First-principles data

compound, space group, case, method, remark, result, experiment
monoclinic C₁₀H₈N₆, "P2₁/c, No. 14", sheared by +2.25% between the [100] and [010] axes, r²SCAN+D4, -, effective mass of electrons 4.54 m_0, -
orthorhombic SnCuNi₂, "Ama2, No. 40", under 4 GPa pressure, HSE06 hybrid DFT, -, V/N 12.7 Å3/atom, SnCuNi2 (Fm-3m) at ambient pressure: volume 13.05 Å³/atom (diffraction)
monoclinic AlIn₂P₂As, "Cm, No. 8", -, optB88-vdW, doubtful: it includes the strain energy of another functional's geometry, formation enthalpy -0.37 eV per atom, -
tetragonal Co₆PtNi, "P4/nmm, No. 129", lattice parameters set to NiPtCu₆ values, DFT (PBEsol), -, DOS within ~0.4 eV of EF 1.168 states/eV per atom; electron spin polarization in an energy window around EF -67.55 %; max. atomic spin moment ms 1.756 Bohr magnetons, -
tetragonal Bi₄AgNi, "P4/mmm, No. 123", -, WC, doubtful: it includes the strain energy of another functional's geometry, formation enthalpy 0.10 eV per atom, -
hexagonal In₃AgAu₃Pd₂, "P6̄2m, No. 189", under 10 GPa pressure, r²SCAN+rVV10, -, DOS within ~0.2 eV of EF 0.279 states/eV per atom, -
cubic SnLi₄Sc, "F4̄3m, No. 216", -, SevenNet-0 (machine-learned potential), -, Hill-averaged shear modulus GH 9.26 GPa; polycrystalline Young's modulus (Hill) 25.85 GPa; elastic tensor component C11 50.85 GPa; elastic tensor component C12 36.47 GPa; elastic tensor component C44 10.97 GPa; Hill-averaged Poisson ratio 0.396, -
orthorhombic SnSi₂O₆, "C222, No. 21", C222 atomic arrangement with 67% mixed pairs, DFT (PBEsol), -, V/N 16.3 Å3/atom, -